First-principles data

Crystal  Symmetry  System  expt.  Functional  Atomic volume [Å3/atom]
monoclinic C20H8N2S4  P21/c, #14  -  volume = 11.75 Å³/atom (173 K, diffraction)  rVV10  11.5
tetragonal LaCr2SiGeC  P4mm, #99  -  -  PET-OMat-S (machine-learned potential)  15.0
hexagonal Cr2N  -  -  volume = 9.97 Å³/atom (diffraction)  HSE06  9.2
Mo4Ir2PtAg  Pmm2  +1.5% biaxial strain in the (001) plane  -  PBEsol  15.1